Simulation summary

Formula  Symmetry  Case  Theory  Remark  Result  expt.
WC-type NbN  P-6m2  at 3 GPa  GGA-PBEsol  doubtful  intrinsic resistivity at 300 K 29.1 μΩ-cm  NbN (fcc, Fm-3m) at ambient pressure: resistivity 78 μΩ cm
L12 scandium trialuminide  Pm-3m  -3% isotropic strain within the (110) plane  DFT-LDA  -  density of states N(E) averaged over approximately EF ± 0.2 eV 0.306 states/eV per atom; mean Fermi speed 7.296 10⁵ m/s; strain energy 21.88 meV per atom; average in-plane stress (σxx + σyy)/2 (tensile > 0) -7.549 GPa  -
Rb4ClF3  Pm-3m  -  PET-OMAD-S (machine-learned potential)  -  volume 26.4 Å3/atom  -
Na4HI3  Pm-3m  -  GGA-PBEsol  -  formation energy -1.00 eV/atom  -
LiAgIn2Te4  I-4  -  GGA-PBEsol  -  density 5.432 g/cc; mean nearest-neighbour (NN) spacing 2.745 Å; a-axis lattice constant 6.422 Å; length of lattice vector c 12.67 Å; avg. distance from Ag to its 4 NNs 2.749 Å; avg. distance from Li to its 4 NNs 2.722 Å  -
Cs2NaInF6  Fm-3m  -  GGA-PBEsol  -  Poisson's ratio from the Hill-averaged bulk and shear moduli 0.272; speed of sound (longitudinal, polycrystalline) 3.679 km s⁻¹; aggregate shear-wave velocity VS 2.058 km s⁻¹; elastic Debye temperature θD 263.0 K  -
La3ZnAg2  P-3m1  -  GGA-PBE  -  density of states N(E) averaged over approximately EF ± 0.4 eV 1.052 states/eV per atom  -
Pt2Al3  P-3m1  at a pressure of 20 GPa  GGA-PBEsol  -  a-axis lattice constant 4.063 Å; length of lattice vector c 5.037 Å; density 10.86 g/cc; mean nearest-neighbour (NN) spacing 2.431 Å; shortest bond length from Al to its first coordination sphere 2.417 Å; distance from Al to its farthest first-shell neighbor 2.952 Å  Pt2Al3 (Ni2Al3 type, P-3m1) at ambient pressure: a = 4.207, c = 5.173 Å (powder XRD with LaB6 standard); Pt2Al3 (phase not stated) at ambient pressure: density 9.862 g/cm³ (phase stable below 1794 K, X-ray)
ordered K0.25Na0.75MgSb  I4mm  -  PET-OMAD-S (machine-learned potential)  -  Hill-averaged shear modulus GH 13.65 GPa; Young's modulus E in the Hill approximation 34.76 GPa; highest Γ-point phonon frequency of the simulation cell 283.3 1/cm; mixing energy relative to NaMgSb and KMgSb in the P4/nmm structure 8.470 meV per atom; Poisson's ratio from the Hill-averaged bulk and shear moduli 0.273; speed of sound (longitudinal, polycrystalline) 3.581 km s⁻¹  -
Hf2MoNbN4  I-4m2  -  SevenNet-l3i5 (machine-learned potential)  -  volume 11.3 Å3/atom  -
GaBP2  P-4m2  -  PET-OMAD-S (machine-learned potential)  -  elastic stiffness coefficient c44 76.47 GPa; Poisson's ratio from the Hill-averaged bulk and shear moduli 0.252; empirically estimated Vickers hardness 10.25 GPa; speed of sound (longitudinal, polycrystalline) 7.311 km s⁻¹; aggregate shear-wave velocity VS 4.208 km s⁻¹; elastic Debye temperature θD 558.9 K  -
B1 indium nitride  -  -  PET-OMat-S (machine-learned potential)  -  formation energy 0.25 eV/atom  InN (P63mc): formation enthalpy -4.8 kcal/mol (298 K)
B1 sodium iodide  -  at a pressure of 1 GPa  GGA-PBEsol  -  a-axis lattice constant 6.286 Å; density 4.008 g/cc; mean nearest-neighbour (NN) spacing 3.143 Å; shortest bond length from Na to its first coordination sphere 3.143 Å; distance from Na to its farthest first-shell neighbor 3.143 Å; ΔV/V0 -4.901 %  NaI (Fm-3m): density 3.67 g/cm³ (undoped); NaI (fcc, Fm-3m) at ambient pressure: a = 6.47 Å (298 K)
InAl2NAs2  I-4m2  +1% isotropic strain within the (001) plane  PET-OMat-S (machine-learned potential)  -  strain energy 1.251 meV per atom; average in-plane stress (σxx + σyy)/2 (tensile > 0) 1.014 GPa  -
LaB6  Pm-3m  -2.4% biaxial strain in the (001) plane, other dimensions held  GGA-PBEsol  -  mean nearest-neighbour (NN) spacing 1.810 Å; shortest bond length from B to its first coordination sphere 1.604 Å; distance from B to its farthest first-shell neighbor 1.737 Å  -
B1 zirconium nitride  -  -  DFT-LDA  without LO-TO splitting  highest Γ-point phonon frequency 514 1/cm  -
ScAu2Mg  Fm-3m  -  PET-OMAD-S (machine-learned potential)  -  bulk modulus 101 GPa  -
ordered Hf0.5Ti0.5B  P4/mmm  -  r²SCAN  -  elastic stiffness coefficient c13 59.79 GPa; elastic stiffness coefficient c33 398.7 GPa; elastic stiffness coefficient c44 56.95 GPa; direction-averaged Drude plasma frequency 7.118 eV; bare in-plane plasma frequency ωp,ab 7.073 eV; c-axis unscreened plasma energy 7.208 eV  -
NiCuGa  P3m1  lattice fixed to that of NiCuAl  GGA-PBEsol  -  mean nearest-neighbour (NN) spacing 2.458 Å; average distance from the Ga site to its 12 nearest neighbors 2.579 Å  -
α-lithium iodate  -  -  GGA-PBEsol  doubtful  formation energy -1.12 eV/atom  formation enthalpy -120.31 kcal/mol, or -1.0434 eV/atom (298 K)
B1 hafnium carbide  -  at a pressure of 12 GPa  PET-OMAD-S (machine-learned potential)  -  Hill-averaged shear modulus GH 175.5 GPa; Young's modulus E in the Hill approximation 434.5 GPa; elastic stiffness coefficient c11 627.8 GPa; elastic stiffness coefficient c12 100.5 GPa; elastic stiffness coefficient c44 132.9 GPa; Poisson's ratio from the Hill-averaged bulk and shear moduli 0.238  HfC (B1 NaCl, Fm-3m) at ambient pressure: C12 114 GPa (298 K), C44 180 GPa (298 K); HfC (Fm-3m) at ambient pressure: shear modulus 179 GPa (ceramic, 298 K, self-bonded sintered compact), C11 500 GPa, Poisson's ratio 0.166 (polycrystal, 95% dense, 298 K); HfC (rock salt, Fm-3m) at ambient pressure: Young's modulus 424 GPa
CaAl2Si2-type BaMg2As2  -  -  DFT-LDA  -  calculated minimum direct band gap 1.478 eV  -
HfTaN2  P-6m2  -  GGA-PBEsol  -  min. optical phonon freq. at Γ (imag. as negative) 116.6 1/cm; ρab (phonon-limited, 300 K) 30.82 μΩ-cm; c-axis electron-phonon resistivity at 300 K 13.38 μΩ-cm; total EPC strength λ 0.420; electronic mean free path ℓ at 300 K 6.779 nm  -
Pt2Ga3  P-3m1  lattice fixed to that of Pt2Al3  GGA-PBE  -  density of states N(E) averaged over approximately EF ± 0.2 eV 0.229 states/eV per atom  -
KLiS  P4/nmm  -  GGA-PBEsol  -  volume 21.0 Å3/atom  -
monoclinic HfO2  P21/c  -  PET-OMAD-S (machine-learned potential)  -  volume 11.3 Å3/atom  volume 11.53 Å³/atom (diffraction)
nickel disilicide  Fm-3m  -0.75% [001] uniaxial strain  GFN1-xTB (tight binding)  -  volume 15.0 Å3/atom  unstrained NiSi2 (Fm-3m): volume 13.17 Å³/atom (diffraction)
CsCl-type LuAu  -  +3% isotropic strain within the (001) plane  CHGNet 0.3.0 (machine-learned potential)  -  min. optical phonon freq. at Γ (imag. as negative) 47.06 1/cm  -
zinc selenide  P63/mmc  -  r²SCAN  -  volume 19.0 Å3/atom  ZnSe (F-43m): volume 22.76 Å³/atom (diffraction)
ordered Ge0.25Si0.75  Fmm2  -1% [100] uniaxial strain  PET-OMat-S (machine-learned potential)  -  strain energy 0.975 meV per atom; stress along the uniaxial loading direction (positive for tension) -1.431 GPa  -
gallium-I  -  at a pressure of 10 GPa  GGA-PBEsol  without LO-TO splitting  highest Γ-point phonon frequency 287 1/cm  Ga (Cmce) at ambient pressure: highest zone-centre phonon 246 cm⁻¹ (Raman scattering)
hexagonal lanthanum oxide  -  -  GGA-PBEsol  -  volume 15.9 Å3/atom  La2O3 (Ia-3): volume 18.62 Å³/atom (diffraction)